zinc-blende indium(III) arsenide (F$\bar{4}$3m) / revPBE+D3(BJ) / cell volume per atom: 28.4 Å3/atom; vs expt.: volume 27.79 Å³/atom (diffraction)